When a neutral vacant Co site (VCo) in intermetallic HfCoAl₂ in P4/mmm (32 atoms per supercell) is calculated with r²SCAN (remark: doubtful), the mean outward shift of the defect site's first shell of neighbours is -0.040 Å and the largest shift of a host atom is 0.082 Å.
When an intermetallic MnIr₃Al₂(101̄0) slab in P3̄m1 (3.7 Å slab) is calculated with r2SCAN+SOC, the net magnetic moment is 0.6 μB/atom.
We ran SevenNet-l3i5 (machine-learned potential) on LaScPd₅PtSi in Cm and found that its shear modulus (Hill average) is 26.49 GPa, its Young's modulus (Hill average) is 74.50 GPa, its highest zone-centre vibration of the computed cell is 396.4 cm⁻¹, its Poisson's ratio (Hill average) is 0.406, its longitudinal speed of sound in a polycrystal is 4.162 km/s and its transverse speed of sound in a polycrystal is 1.656 km/s.
We ran PET-OMat-S (machine-learned potential) on Ca₃Au₆Si₂Ge₄ in Fmm2 and found that its transverse speed of sound in a polycrystal is 1.347 km/s and its elastic Debye temperature is 165.6 K.
We ran DFT-LDA on the (100) surface of NiBi4 in P4/nbm (9.7 Å film) and found that its work function is 4.0 eV.
When S on the Cl site (SCl) in lithium silver chloride (LiAgCl₂) in P4̄m2 (substitution level 1/16) is calculated with HSE, the lattice constant a is 4.009 Å, the lattice constant c is 5.881 Å, the mean distance from the doped site to its 4 nearest neighbours is 2.406 Å and the change in volume per atom is -1.352 %.
We ran PET-MAD-S 1.6 (machine-learned potential) on the (112̄0) surface of tantalum molybdenum gallium carbide (Ta₃MoGa₂C₂) in P3m1 (7.7 Å slab) and found that its surface energy is 2.7 J/m2.
We ran GGA-PBEsol on In on the Co site (InCo) in cobalt silicide (Co₃Si) in P6₃/mmc (substitution level 1/18) and found that its substitution energy is 2.2 eV.
We ran GGA-PBEsol on Pb substituting for Ge (next to 2 Ge, 4 Mo and 5 Ti) in Ti4Mo2Ge5 in C2/c (1 in 20) and found that its substitution energy is 2.2 eV.
We ran r2SCAN+D3(BJ)-ATM on As on the S site (AsS) in lithium silver aluminum sulfide (LiAgAl₂S₄) in I4̄ (substitution level 1/16) (remark: doubtful: it includes the strain energy of another functional's geometry) and found that its substitution energy is 2.8 eV.
When a rock-salt SrS(001) slab in Fm3̄m (14.9 Å slab) is calculated with GGA-PBEsol, the ionization energy is 4.6 eV.
We ran r²SCAN on Li on the Pb site (LiPb) (site 2 of 3) in lead titanium oxide (Pb₃TiO₅) in P2₁ (substitution level 1/12) (remark: doubtful: the result may have an error that comes from the set-up or the analysis) and found that its largest spin moment on one atom is 0.189 μB.
When a neutral In interstitial (Inᵢ) in In₂Ga₂PAs₃ in Fmm2 (32-atom cell, chemical potentials of the pure elements) is calculated with r²SCAN, the formation energy is 3.8 eV.
When Cd₃ZnSTe₃ in Amm2 is calculated with HSE, the formation energy is -0.6 eV/atom.
When a neutral vacant Ta site (VTa) (site 2 of 3) in tantalum molybdenum carbide (Ta₃Mo₃C₄) in P4mm (40 atoms per supercell) is calculated with HSE, the density of states within about 0.4 eV of the Fermi level is 0.359 states/eV per atom.
In the lab, undoped Ba2CdTeO6 (I4/m) shows a band gap of 3.3 eV (powder, diffuse reflectance). We ran r²SCAN on a neutral Cd-on-Ba antisite defect (CdBa) in Ba₂CdTeO₆ in R3̄ (30 atoms per supercell) and found that its theoretical widest gap near the Fermi level is 1.680 eV and its theoretical gap between filled and empty levels is 1.680 eV.
When rubidium lithium rhodium fluoride (RbLiRhF₆) in P312 is calculated with GGA-PBEsol, the lowest optical phonon at the zone centre (negative if imaginary) is 60.76 cm⁻¹.
We ran HSE on CuAlSeTe in Cc and found that its lattice constant a is 8.276 Å, its lattice constant b is 8.277 Å, its lattice constant c is 7.037 Å, its density is 5.000 g/cm³, its mean distance to the nearest neighbour is 2.473 Å and its β of the conventional cell is 125.0 °.
We ran r²SCAN on Cu on the Pt site (CuPt) in intermetallic Ru₂PtGa₄ in I4/mmm (substitution level 1/4) and found that its substitution energy is 1.1 eV.
When Zr substituting for Ti (3-fold site) in Ti8SiC3 in R-3m (1 in 16) is calculated with HSE, the substitution energy is -0.5 eV.
When a neutral Se-on-Sn antisite defect (SeSn) (site 4 of 4) in Sn₄S₆SeTe in P3m1 (36 atoms per supercell) is calculated with optB88-vdW, the density of states within about 0.4 eV of the Fermi level is 0.173 states/eV per atom.
We ran GGA-PBEsol on Au substituting for Pd in L12 Pd3Sn in Pm-3m (1 in 24) and found that its substitution energy is 0.2 eV.
We ran r²SCAN on Cs₂KRbCa₄Bi₄ in I4mm and found that its hole mass (harmonic mean over directions) is 3.293 m_e, its shear modulus (Hill average) is 8.32 GPa, its Young's modulus (Hill average) is 21.50 GPa, its energy of mixing from CsRbCa2Bi2 and CsKCa2Bi2 in the P4mm structure is 0.099 meV/atom, its Poisson's ratio (Hill average) is 0.291 and its longitudinal speed of sound in a polycrystal is 2.546 km/s.
When Fe substituting for Cu in Pt7Cu in Fm-3m (1 in 4) is calculated with GGA-PBEsol (remark: doubtful), the density of states within about 0.4 eV of the Fermi level is 1.126 states/eV per atom and the net spin moment of the cell is 5.311 μB.
We ran GGA-PBEsol on Zn substituting for Sn (site 3 of 3) in MgLa2Pt3Sn4 in C222 (1 in 12) and found that its density of states within about 0.4 eV of the Fermi level is 0.473 states/eV per atom.
We ran r²SCAN on an intermetallic LaYAgCu(110) slab in P4mm (7.5 Å slab) and found that its mean distance to the nearest neighbour is 2.952 Å, its distance between the film's outermost nuclei is 5.262 Å and its shortest distance between two atoms is 2.803 Å.
We ran MS2 on an intermetallic Hf₂Ni(101) slab in I4/mcm (10.0 Å slab) and found that its work function is 3.7 eV.
We ran GGA-PBEsol on the (010) surface of sodium chromium fluoride (Na₂CrF₄) in P2₁/c (14.0 Å slab) and found that its net magnetic moment is 0.6 μB/atom.
When Sn₄S₄TeSe₃ in Pm is calculated with DFT-LDA (remark: doubtful: it includes the strain energy of another functional's geometry), the energy of mixing from SnSSe and SnSTe in the Pmc21 structure is 7.642 meV/atom.
We ran HSE on the (010) surface of La3ScO6 in Amm2 (14.0 Å film) and found that its electron affinity is 1.5 eV.
We ran HSEsol on an intermetallic Pd₆AuZn₂(001) slab in Fmmm (12.0 Å slab) and found that its theoretical band gap is 0.0 eV.
We ran r2SCAN+rVV10 on a neutral vacant In site (VIn) (site 4 of 5) in indium aluminum antimonide (In₅Al₃Sb₈) in Pm (32-atom cell, chemical potentials of the pure elements) (remark: doubtful) and found that its formation energy is 2.7 eV.